Computed values

| Compound | Space group | Case | Method | Remark | Result | expt. |
|---|---|---|---|---|---|---|
| Ta2NbRu3 | P4/mmm | -3% biaxial strain in the (001) plane | DFT (PBE) | - | volume 15.7 Å³ per atom | - |
| AlBiO3 | R32 | - | DFT (PBE) | doubtful: it includes the strain energy of another functional's geometry | formation energy -1.83 eV per atom | - |
| Ga2TeSe | - | two-dimensional (2D) nanosheet, in-plane εxx = εyy = +1% | DFT (PBEsol) | doubtful | electron affinity 4.32 eV | - |
| In2GeHfO7 | Cm | - | DFT (PBE) | - | volume 14.8 Å³ per atom | - |
| zinc sulphide | P6_3mc | +3% (0001) biaxial strain | Stillinger-Weber (force field) | - | energy relative to the unstrained cell 10.41 meV/atom; mean in-plane stress, positive in tension 3.038 GPa | - |
| CdZnS2 | P-4m2 | -1% biaxial strain in the (110) plane | GW (G0W0 from PBE) | - | calculated smallest direct gap 2.201 eV | - |
| 4H-germanium | - | - | PET-MAD-S 1.6 (machine-learned potential) | - | bulk modulus 60 GPa | Ge (phase not stated): bulk modulus 76.8 GPa (73 K, cubic, from single-crystal elastic constants) |
| YInN2 | C2/m | - | PET-OMAD-S (machine-learned potential) | - | formation energy -0.85 eV per atom | - |
| TiZrHf2O8 | Pmm2 | - | DFT (PBEsol) | - | calculated smallest direct gap 2.348 eV | - |
| Ti2Sn | P63/mmc | +1% biaxial strain in the (0001) plane, other dimensions held | PET-OMat-S (machine-learned potential) | - | energy relative to the unstrained cell 3.375 meV/atom; mean in-plane stress, positive in tension 2.834 GPa | - |
| InB3Al2N6 | P3m1 | - | PET-OMAD-S (machine-learned potential) | - | bulk modulus 224 GPa | - |
| wurtzite indium arsenide | P6_3mc | constrained to the InP lattice | PBE0 | - | calculated smallest direct gap 1.265 eV | InAs (wurtzite, P63mc): band gap 0.44 eV (nanostructure, 300 K, polarized photocurrent spectroscopy) |